Simulation summary

- germanium dioxide (GeO₂) (space group Pna2₁), [100] axis strained by +1%, remaining dimensions unchanged: HSE06 theoretical minimum vertical band gap 5.771 eV, elastic strain energy 0.249 meV atom⁻¹, axial stress under uniaxial loading (tensile positive) 0.533 GPa [measured: unstrained GeO2 (rutile, P42/mnm): band gap 4.68 eV (10 K, optical absorption)]